{"compound": "Rh3Cu", "space_group": "No. 123", "method": "MACE-MPA-0 (machine-learned potential)", "remark": "without LO-TO splitting", "maximum zone-center phonon frequency (no LO-TO splitting) [1/cm]": 214}
{"compound": "HfVTi2S8", "space_group": "No. 156", "system": "in the HfZrTi2S8 lattice", "method": "r2SCAN+rVV10", "remark": "without LO-TO splitting", "maximum zone-center phonon frequency (no LO-TO splitting) [1/cm]": 361}
{"compound": "BeS", "space_group": "P42/mnm", "system": "+1.5% biaxial strain in the (001) plane", "method": "r2SCAN", "remark": "without LO-TO splitting", "maximum zone-center phonon frequency (no LO-TO splitting) [1/cm]": 609}
{"compound": "In2Al2PAs3", "space_group": "No. 115", "method": "HSE06", "remark": "without LO-TO splitting", "maximum zone-center phonon frequency (no LO-TO splitting) [1/cm]": 377}
{"compound": "Ga2TeS", "space_group": "No. 164", "method": "LDA", "remark": "without LO-TO splitting", "maximum zone-center phonon frequency (no LO-TO splitting) [1/cm]": 318}
{"compound": "VNb2Rh3", "space_group": "No. 123", "method": "PBEsol", "remark": "without LO-TO splitting", "maximum zone-center phonon frequency (no LO-TO splitting) [1/cm]": 263}
{"compound": "RhNiAg4", "space_group": "No. 47", "system": "in the RhPdAg4 lattice", "method": "HSE06", "remark": "doubtful; without LO-TO splitting", "maximum zone-center phonon frequency (no LO-TO splitting) [1/cm]": 175}
{"compound": "Pt4Zn3Al", "space_group": "No. 139", "method": "PBEsol", "remark": "without LO-TO splitting", "maximum zone-center phonon frequency (no LO-TO splitting) [1/cm]": 308}
{"compound": "Ta4W", "space_group": "No. 166", "method": "EAM (force field)", "remark": "without LO-TO splitting", "maximum zone-center phonon frequency (no LO-TO splitting) [1/cm]": 167}
{"compound": "TiNbAl6", "space_group": "No. 65", "method": "MACE-MPA-0 (machine-learned potential)", "remark": "without LO-TO splitting", "maximum zone-center phonon frequency (no LO-TO splitting) [1/cm]": 367}
{"compound": "In2Al3As5", "space_group": "No. 166", "method": "MACE-MPA-0 (machine-learned potential)", "remark": "without LO-TO splitting", "maximum zone-center phonon frequency (no LO-TO splitting) [1/cm]": 226}
{"compound": "TaHfInC", "space_group": "No. 164", "method": "PBEsol", "remark": "without LO-TO splitting", "maximum zone-center phonon frequency (no LO-TO splitting) [1/cm]": 652}
{"compound": "NaAgGa2S2Te2", "space_group": "C2", "method": "PBEsol", "remark": "without LO-TO splitting", "maximum zone-center phonon frequency (no LO-TO splitting) [1/cm]": 338}
{"compound": "Ba2CoAl", "space_group": "No. 160", "system": "in the Ba2CoGa lattice", "method": "HSE06", "remark": "without LO-TO splitting", "maximum zone-center phonon frequency (no LO-TO splitting) [1/cm]": 248}
{"compound": "strontium peroxide (SrO2)", "space_group": "No. 15", "measured": "SrO2 (I4/mmm): highest zone-centre phonon = 865 cm⁻¹ (powder, Raman)", "method": "r2SCAN", "remark": "without LO-TO splitting", "maximum zone-center phonon frequency (no LO-TO splitting) [1/cm]": 890}
{"compound": "NaFeO3", "space_group": "No. 148", "method": "PBEsol", "remark": "without LO-TO splitting", "maximum zone-center phonon frequency (no LO-TO splitting) [1/cm]": 660}
{"compound": "KIrS2", "space_group": "No. 164", "method": "PET-OMat-S (machine-learned potential)", "remark": "without LO-TO splitting", "maximum zone-center phonon frequency (no LO-TO splitting) [1/cm]": 339}
{"compound": "Ir2PtNi", "space_group": "I-4m2", "system": "-0.75% biaxial strain in the (001) plane", "method": "PBEsol", "remark": "without LO-TO splitting", "maximum zone-center phonon frequency (no LO-TO splitting) [1/cm]": 227}
{"compound": "ScAu5", "space_group": "No. 123", "method": "PBEsol", "remark": "without LO-TO splitting", "maximum zone-center phonon frequency (no LO-TO splitting) [1/cm]": 241}
{"compound": "Ru4Al3Sn", "space_group": "No. 47", "method": "HSE06", "remark": "without LO-TO splitting", "maximum zone-center phonon frequency (no LO-TO splitting) [1/cm]": 342}
{"compound": "BaPb2V6O18", "space_group": "C2", "system": "+3% shear strain between [001] and [010]", "method": "PET-OMAD-S+D3(BJ) (machine-learned potential)", "remark": "without LO-TO splitting", "maximum zone-center phonon frequency (no LO-TO splitting) [1/cm]": 962}
{"compound": "SrCa2Te3", "space_group": "P-3m1", "method": "PBEsol", "remark": "without LO-TO splitting", "maximum zone-center phonon frequency (no LO-TO splitting) [1/cm]": 216}
{"compound": "Ti6Si2P", "space_group": "No. 189", "method": "PET-OMat-S (machine-learned potential)", "remark": "without LO-TO splitting", "maximum zone-center phonon frequency (no LO-TO splitting) [1/cm]": 452}
{"compound": "HfZrTiS6", "space_group": "P312", "method": "optB88-vdW", "remark": "without LO-TO splitting", "maximum zone-center phonon frequency (no LO-TO splitting) [1/cm]": 336}
{"compound": "Ba3GeO", "space_group": "Imma", "method": "MACE-MPA-0 (machine-learned potential)", "remark": "without LO-TO splitting", "maximum zone-center phonon frequency (no LO-TO splitting) [1/cm]": 268}
{"compound": "V2Al", "space_group": "No. 63", "method": "PBEsol", "remark": "without LO-TO splitting", "maximum zone-center phonon frequency (no LO-TO splitting) [1/cm]": 390}
{"compound": "GeSiC", "space_group": "No. 156", "method": "PET-OMat-S (machine-learned potential)", "remark": "without LO-TO splitting", "maximum zone-center phonon frequency (no LO-TO splitting) [1/cm]": 722}
{"compound": "indium(III) oxide (In2O3)", "space_group": "No. 12", "system": "-3% uniaxial deformation along [100]", "measured": "unstrained In2O3 (cubic bixbyite, Ia-3): highest zone-centre phonon = 628 cm⁻¹ (powder, 300 K, Raman scattering)", "method": "r2SCAN", "remark": "without LO-TO splitting", "maximum zone-center phonon frequency (no LO-TO splitting) [1/cm]": 681}
{"compound": "Ba3SrO4", "space_group": "No. 65", "method": "PBEsol", "remark": "without LO-TO splitting", "maximum zone-center phonon frequency (no LO-TO splitting) [1/cm]": 409}
{"compound": "MnCuGa", "space_group": "No. 194", "method": "HSE06", "remark": "without LO-TO splitting", "maximum zone-center phonon frequency (no LO-TO splitting) [1/cm]": 249}
{"compound": "Pb3Ge2S2Se3", "space_group": "No. 160", "method": "r2SCAN", "remark": "without LO-TO splitting", "maximum zone-center phonon frequency (no LO-TO splitting) [1/cm]": 238}
{"compound": "1T-zirconium ditelluride", "space_group": "No. 164", "system": "+3% [11-20] uniaxial strain, lateral dimensions fixed", "method": "BEEF-vdW", "remark": "without LO-TO splitting", "maximum zone-center phonon frequency (no LO-TO splitting) [1/cm]": 197}